r2SCAN gives Y₇Ge₃N₂ (Cmmm, No. 65) a ΔHf of -1.05 eV per atom.
r2SCAN gives Ca₃Y₂NpN₆ (C2/m, No. 12) a ΔHf of -1.62 eV per atom.
r²SCAN+rVV10 predicts that C₂H₁₂Br₄HgN₆ (C2/c, No. 15) has a ΔHf of -0.44 eV per atom.
r2SCAN predicts that BaPd₂Ga₃ (Cmcm, No. 63) has a ΔHf of -0.68 eV per atom.
r2SCAN gives HfTi₂Ni₃PdAs₄ (Pm, No. 6) a ΔHf of -0.77 eV per atom.
r2SCAN gives Mg₂PSe (R3m, No. 160) a ΔHf of -1.00 eV per atom.
r2SCAN predicts that MnCo₄ (I4/m, No. 87) has a ΔHf of 0.02 eV per atom.
r2SCAN predicts that Ca₂YTaO₆ (Pc, No. 7) has a ΔHf of -3.46 eV per atom.
r2SCAN predicts that Mg6Ag2Ga (Immm) has a ΔHf of -0.10 eV per atom.
r2SCAN gives HfMnFe₄ (F4̄3m, No. 216) a ΔHf of -0.13 eV per atom.
r²SCAN+rVV10 gives Bi₂AsSe (R3̄m, No. 166) a ΔHf of -0.11 eV per atom.
r2SCAN gives LaMnAuGe₂ (I4̄m2, No. 119) a ΔHf of -0.66 eV per atom.
r2SCAN gives SrRhNpO₆ (P3̄1c, No. 163) a ΔHf of -2.39 eV per atom.
r2SCAN gives LiGa (Fd3̄m, No. 227) a ΔHf of -0.36 eV per atom. Experiment gives it a formation enthalpy of -69 kJ/mol (by direct reaction calorimetry).
r²SCAN+rVV10 predicts that Rb₂BaPaSe₄ (P2/m, No. 10) has a ΔHf of -1.81 eV per atom.
r2SCAN gives LaCeZn₂As₂O₂ (P4mm, No. 99) a ΔHf of -2.05 eV per atom.
r2SCAN predicts that La₂Rh₃PdAs₄ (P4̄m2, No. 115) has a ΔHf of -1.05 eV per atom.
r2SCAN predicts that CrFeP (P21/m) has a ΔHf of -0.46 eV per atom.
r2SCAN predicts that Y8PdAg2 (C2/m) has a ΔHf of -0.24 eV per atom.
r2SCAN gives Zr3CuC (Cmcm) a ΔHf of -0.52 eV per atom.
r²SCAN+rVV10 gives Cs₂Rb₃NpS₆ (C2/m, No. 12) a ΔHf of -1.30 eV per atom.
r²SCAN+U gives BaSr2FeO5 (Immm) a ΔHf of -2.56 eV per atom.
r2SCAN gives Sr₃CuIn₃ (C2/m, No. 12) a ΔHf of -0.43 eV per atom.
r²SCAN+rVV10 gives Ca₃AsP (P2₁/c, No. 14) a ΔHf of -1.32 eV per atom.